Calculated properties

* yttrium nitride (YN) (space group P63/mmc, #194): r2SCAN+SOC volume per atom 17.1 Å3/atom [experiment: YN (Fm-3m): volume = 14.50 Å³/atom (diffraction)]
* lanthanum vanadite (LaVO3) (space group R-3c, #167), [11-20], [1-100] shear strain component = +4.5%: AM05 computed VBM–CBM gap 0.00 eV [experiment: unstrained LaVO3 (Pnma): band gap = 1.1 eV (optical spectroscopy)]